Computed values

formula, symmetry, system, theory, remark, result, experiment
tetragonal ZrTiPd, P4/nmm, +0.8% biaxial strain in the (001) plane, DFT-HSE06, without LO-TO splitting, highest phonon wavenumber at q = 0 (without LO–TO splitting) 296 cm^-1, -
monoclinic Ba₃MoO₆, C2/m, -, DFT-HSE06, -, compression modulus 98 GPa, -
monoclinic TiSn₃Se₈, P2/m, +2.4% uniaxial strain along [100], HSE06+D3(BJ), -, atomic volume 24 Å3/atom, -
cubic MgRhZnGa, F4̄3m, -, optB88-vdW, without LO-TO splitting, highest phonon wavenumber at q = 0 (without LO–TO splitting) 297 cm^-1, -
rhombohedral KLi₂P, R3̄m, -, DFT-PBEsol, -, atomic volume 21 Å3/atom, -
6H-Ba₃SrTa₂O₉, -, -, r²SCAN+D3(BJ), -, E_f -3.3 eV/atom, -
trigonal InGa₅As₆, P31m, -1.5% uniaxial strain along [11-20], DFT-r2SCAN, -, strain-induced change in total energy 1.913 meV per atom; uniaxial normal stress (compression negative) -1.728 GPa, -
tetragonal CsCdP, P4/nmm, -, DFT-HSE06, -, computed E_gap 1.1 eV, -
orthorhombic PbO, Pnma, -1% biaxial strain in the (100) plane, DFT-HSE06, -, computed E_gap 2.5 eV, "PbO (P4/nmm): band gap = 1.94 eV (an indirect gap, at 300 K, by optical absorption, on a single crystal)"
cubic Ca₆HfSe₂S₆, Fm3̄m, -, DFT-PBEsol, -, frequency of the lowest Γ-point optical mode (negative values denote imaginary frequencies) 82.16 cm^-1, -
trigonal ordered Ge₀.₇₅Si₀.₂₅, P3m1, -, Tersoff (force field), -, atomic volume 22 Å3/atom, -
tetragonal Ru₂NiAl₃, P4/mmm, -, DFT-HSE06, -, mean density of states in a window of roughly ±0.4 eV centred on EF 0.347 states/eV per atom, -
rhombohedral MgSiO₃, R32, at 4 GPa, DFT-r2SCAN, -, lattice constant a 4.808 Å; lattice parameter c 12.71 Å; density 3.930 g/cm3; mean nearest-neighbor separation 1.827 Å; min. Mg–1NN distance 1.923 Å; maximum first-shell bond length around magnesium 2.145 Å, "MgSiO3 (enstatite, Pbca) at ambient pressure: density = 3.19 g/cm³"
tetragonal HfTaGa, P4/nmm, -, DFT-PBEsol, -, "mean density of states in a window of roughly ±0.2 eV centred on EF 0.740 states/eV per atom; directionally averaged bare plasma frequency 4.736 eV; Drude plasma frequency for light polarized in the basal plane 5.251 eV; bare c-axis plasma frequency ωp,c 3.486 eV; direction-averaged ρλ 11.02 10⁻¹⁶ Ω m²; basal-plane resistivity scaling figure of merit (ρ0λ) 9.113 10⁻¹⁶ Ω m²", -
rhombohedral ordered PbS₀.₄Se₀.₆, R3̄m, -, DFT (LDA), -, second-order elastic constant C33 89.47 GPa; second-order elastic constant C44 55.37 GPa; Poisson's ratio (Voigt–Reuss–Hill average) 0.256; isotropic aggregate VP 3.571 km s⁻¹; aggregate shear-wave velocity VS 2.044 km s⁻¹; elastic-constant Debye temperature TD 228.2 K, -
orthorhombic ScHfZr₂, Cmmm, -, PET-MAD-S 1.6 (machine-learned potential), -, shear modulus (VRH average) 21.85 GPa; E_VRH 59.14 GPa; Poisson's ratio (Voigt–Reuss–Hill average) 0.353; isotropic aggregate VP 3.662 km s⁻¹; aggregate shear-wave velocity VS 1.744 km s⁻¹; elastic-constant Debye temperature TD 204.0 K, -